| formula | symmetry | system | theory | cell volume per atom [Å³/atom] | lab value |
|---|---|---|---|---|---|
| LiNbO3-type ZnSnO3 | R3c | +1.5% uniaxial strain along [1-100] | rigid-ion Morse (force field) | 11.1 | - |
| rhombohedral GaAl2BN4 | R3m, #160 | - | DFT-r2SCAN | 9.6 | - |
| tetragonal ZrGaCd2 | I4/mmm, #139 | - | PET-OMAD-S (machine-learned potential) | 19.6 | - |
| tetragonal ZrO2 | - | 20 GPa | DFT (LDA) | 9.9 | ZrO2 (P42/nmc) at ambient pressure: volume 11.13 Å³/atom (diffraction) |
| orthorhombic Ag2FeSnS4 | Fmm2, #42 | - | DFT-HSE06 | 23.4 | Ag2FeSnS4 (I-42m): volume 22.57 Å³/atom (diffraction) |
| trigonal SeP2O6F2 | P-3, #147 | - | HSE06+D3 | 13.1 | - |
| SrMgO2 | P3121 | - | DFT-HSE06 | 15.3 | - |
| hexagonal NbSi2 | - | - | HISS+SOC | 14.3 | volume 14.60 Å³/atom (diffraction) |
| vacancy-ordered double perovskite Rb2SnCl6 | Fm-3m | - | DFT-r2SCAN | 29.3 | volume 28.94 Å³/atom (diffraction) |
| rhombohedral Zn3InGaSe6 | R3m, #160 | - | DFT (LDA) | 23.3 | - |
| hexagonal Cd3SeTe2 | P6_3mc, #186 | - | SOGGA | 31.8 | - |
| rhombohedral Zn4HgSTe4 | R3m, #160 | - | DFT-HSE06 | 28.3 | - |
| BC8 Si | - | +3% axial strain in the [001] direction | r2SCANh | 18.6 | unstrained Si (Ia-3): volume 18.26 Å³/atom (diffraction) |
| trigonal CsRbCd2P2 | P-3m1, #164 | - | DFT-r2SCAN | 31.5 | - |
| orthorhombic Ca2GaAl | Cmcm, #63 | - | HSE12s | 25.3 | - |
| zinc-blende GaN | F-43m | -1.5% uniaxial strain along [111] | GFN1-xTB (tight binding) | 12.8 | unstrained GaN (P63mc): volume 11.52 Å³/atom (diffraction) |
| tetragonal K4SSe | P4/mmm, #123 | - | mBEEF | 36.2 | - |
| tetragonal Sc2CuIn | P4/mmm, #123 | - | r2SCAN+SOC | 19.7 | - |
| monoclinic TiSnSe4 | C2/m, #12 | under biaxial strain of -1.2% in the (100) plane | DFT (LDA) | 22.5 | - |
| Mg4Pt3AuGa2 | C2 | +1% biaxial strain in the (001) plane | DFT-r2SCAN | 17.9 | - |
| monoclinic ZrAu2CuZn2 | C2/m, #12 | - | DFT-PBEsol | 16.0 | - |
| tetragonal Sr3Sc2O6 | I4/mmm, #139 | under biaxial strain of +1.2% in the (001) plane | r2SCAN+rVV10 | 15.1 | - |
| tetragonal NiSe | P4_2/mmc, #131 | - | PET-MAD-S 1.6 (machine-learned potential) | 18.0 | NiSe (P63/mmc): volume 15.51 Å³/atom (diffraction) |
| trigonal Rb3Cl2Br | P-3m1, #164 | - | DFT-r2SCAN | 37.8 | - |
| beta-PbO2 | - | -0.75% axial strain in the [100] direction | DFT (LDA) | 14.1 | unstrained PbO2 (P42/mnm): volume 13.88 Å³/atom (diffraction) |
| 1T-NbSe2 | P-3m1 | +1.5% uniaxial strain along [1-100] | rVV10 | 22.9 | unstrained NbSe2 (P-6m2): volume 21.56 Å³/atom (diffraction) |
| tetragonal MgSc2CSn | P4/mmm, #123 | - | DFT-r2SCAN | 18.1 | - |
| cubic Sr3AlO | Pm-3m, #221 | - | DFT-r2SCAN | 27.6 | - |
| tetragonal LiCd2GaTe4 | I-42m, #121 | 1.5 GPa | DFT-r2SCAN | 31.4 | - |
| trigonal LaAg2InO4 | P-3m1, #164 | - | rev-vdW-DF2 | 17.3 | - |
| rhombohedral NaGdSe2 | R-3m, #166 | - | DFT-HSE06 | 26.3 | - |
| Pt2Ag2Zn | I4/mmm | - | DFT-r2SCAN | 15.5 | - |